With r²SCAN, we obtain for hexagonal Ca3Al4Ga2 in P-62m, #189 a cell volume per atom of 22 Å³ per atom.

Calculations on tetragonal Zr6AlSn in P4/mmm, #123 with PET-OMAD-S (machine-learned potential) yield a cell volume per atom of 21 Å³ per atom.

With MACE-MPA-0 (machine-learned potential), we obtain for tetragonal Ta2CoRu5 in I4/mmm, #139 (under an applied pressure of 1.5 GPa) a cell volume per atom of 14 Å³ per atom.

Calculations on orthorhombic Sc2O in Fddd, #70 with r²SCAN yield a cell volume per atom of 16 Å³ per atom.

With r²SCAN, we obtain for InGaNAs in R3m (-2% biaxial strain in the (0001) plane) a cell volume per atom of 19 Å³ per atom.

With optB88-vdW, we obtain for HfZrAu2 in P4mm a cell volume per atom of 20 Å³ per atom.

Calculations on Ti3VCN3 in Pmm2 with GFN1-xTB (tight binding) yield a cell volume per atom of 9 Å³ per atom.

Calculations on Rb2SnBrI3 in Immm with PET-OMat-S (machine-learned potential) yield a cell volume per atom of 49 Å³ per atom.

With rev-vdW-DF2, we obtain for triclinic AuSH in P-1, #2 a cell volume per atom of 20 Å³ per atom.

With GGA-PBEsol, we obtain for chalcopyrite cadmium germanium diphosphide (biaxial ε_∥ = -2%, (110) plane) a cell volume per atom of 22 Å³ per atom. Experimentally, unstrained CdGeP2 (I-42d) has a volume of 22.15 Å³/atom (diffraction).

With GGA-PBEsol, we obtain for La4SeS3Cl4 in Pm a cell volume per atom of 23 Å³ per atom.

Calculations on Y2AlSi3 in Imm2 with GGA-PBEsol yield a cell volume per atom of 19 Å³ per atom.

Calculations on B19 WIr in Pmma with PET-OMAD-S (machine-learned potential) yield a cell volume per atom of 15 Å³ per atom. Experimentally, WIr (Pmma) has a volume of 14.78 Å³/atom (diffraction).

Calculations on GaAlNP in P3m1 with GGA-PBEsol yield a cell volume per atom of 15 Å³ per atom.

With GFN1-xTB (tight binding), we obtain for GeSi5 in Imm2 (at 2 GPa) a cell volume per atom of 22 Å³ per atom.

With GGA-PBEsol, we obtain for BaPd in P63/mmc a cell volume per atom of 30 Å³ per atom.

Calculations on orthorhombic Co3Al2Ge2 in Immm, #71 (biaxial ε_∥ = +1%, (100) plane) with r²SCAN yield a cell volume per atom of 13 Å³ per atom.

With r2SCAN+D3(BJ), we obtain for SnI3 in C2/m a cell volume per atom of 49 Å³ per atom.

Calculations on monoclinic YO2 in C2/m, #12 with BEEF-vdW yield a cell volume per atom of 13 Å³ per atom. As measured, YO2 (P21/c) has a volume of 17.16 Å³/atom (diffraction).

With BEEF-vdW, we obtain for monoclinic Cu2AgZn in Pm, #6 a cell volume per atom of 15 Å³ per atom.

With PET-OMat-S+D3(BJ) (machine-learned potential), we obtain for trigonal tellurium disulfide in P-3m1, #164 (biaxial ε_∥ = -1.5%, (0001) plane) a cell volume per atom of 23 Å³ per atom.

With optB88-vdW, we obtain for cubic cadmium hexafluorozirconate in Fm-3m, #225 a cell volume per atom of 19 Å³ per atom.

With r2SCANh+SOC, we obtain for rhombohedral Ca4P2ClI in R-3m, #166 a cell volume per atom of 28 Å³ per atom.

With HISS, we obtain for In3Ga4SbAs6 in Cm a cell volume per atom of 25 Å³ per atom.

With r²SCAN, we obtain for tetragonal Na2AgCl3 in I4/mmm, #139 a cell volume per atom of 22 Å³ per atom.

Calculations on tetragonal CaLa2Ga3 in P4/mmm, #123 (uniaxial strain ε = -1.2% along [001]) with r²SCAN yield a cell volume per atom of 26 Å³ per atom.

With SevenNet-l3i5 (machine-learned potential), we obtain for MnFeCo2Ni6 in Pm a cell volume per atom of 11 Å³ per atom.

Calculations on TaPd2 in Cmcm with LDA yield a cell volume per atom of 15 Å³ per atom. In experiments on TaPd2 (Immm), the volume is 15.36 Å³/atom (diffraction).

With r²SCAN, we obtain for LaScGeO5 in C2/c a cell volume per atom of 14 Å³ per atom.

Calculations on Sr2SeS5 in P1 with GGA-PBEsol yield a cell volume per atom of 24 Å³ per atom.

With HSE, we obtain for tetragonal HfNb2Mo in P4/mmm, #123 a cell volume per atom of 18 Å³ per atom.

Calculations on bcc wolfram (uniaxial strain ε = +0.75% along [110]) with spline MEAM (force field) yield a cell volume per atom of 16 Å³ per atom. In experiments on unstrained W (Im-3m), the volume is 15.85 Å³/atom (298 K, diffraction).